r²SCAN+D4 predicts that alpha-KHF2 (I4/mcm) has an ω_max(Γ) with LO-TO splitting of 1704 cm^-1.
When CaGeO3 (Pnma) is measured, the volume is 10.32 Å³/atom (diffraction). r²SCAN+rVV10 predicts that CaGeO3 perovskite (Pnma) has a mean atomic volume of 10.3 Å³/atom.
In experiments on LiMnPO4 (Pnma), the ordered moment is 4.29 μB (olivine, for Mn). PBE gives lithiophilite (lithium manganese(II) phosphate) a m_spin(Mn) of 4.13 μB.
r2SCAN predicts that NbRh3 (Pm-3m) has an elastic stiffness constant C44 of 192 GPa and an elastic stiffness constant C66 of 192 GPa.
In experiments on ScAl2 (Fd-3m), the formation enthalpy is -141.6 kJ/mol (reaction calorimetry). MACE-MPA-0 (a learned potential that was trained on PBE), at its own relaxed structure and not DFT's gives C15 ScAl₂ (Fd3̄m) a formation energy of -0.49 eV atom⁻¹.
In the lab, Mn2Sb (P4/nmm) shows a volume of 18.17 Å³/atom (diffraction). PBE+D3 gives tetragonal dimanganese antimonide a mean atomic volume of 15.7 Å³/atom.
Experimentally, CuCl (F-43m) has an optical gap of 3.2 eV (Z3 exciton absorption). PBEsol predicts that nantokite (copper monochloride) has a calculated minimum direct energy gap of 0.55 eV.
revTPSS predicts that yttrium hypocarbide electride (R3̄m) has a net magnetic moment μ of 0.10 μB per atom.
When MgTe (P63mc) is measured, the band gap is 3.49 eV (β, wurtzite, direct). HSE06 gives wurtzite magnesium telluride a calculated bandgap energy of 3.30 eV.
Experiment gives In6S7 (P21/m) a band gap of 0.75 eV (intrinsic dark conductivity). HSEsol gives In₆S₇ (hexaindium heptasulfide) (P2₁/m) a calculated bandgap energy of 0.67 eV.
optB86b-vdW predicts that AlB2-type chromium diboride (remark: in its own antiferromagnetic order) has a net magnetic moment μ of 0.00 μB per atom.
r²SCAN+D4 gives ZrSiS (zirconium silicon sulfide) (P4/nmm) a formation energy of -1.39 eV atom⁻¹.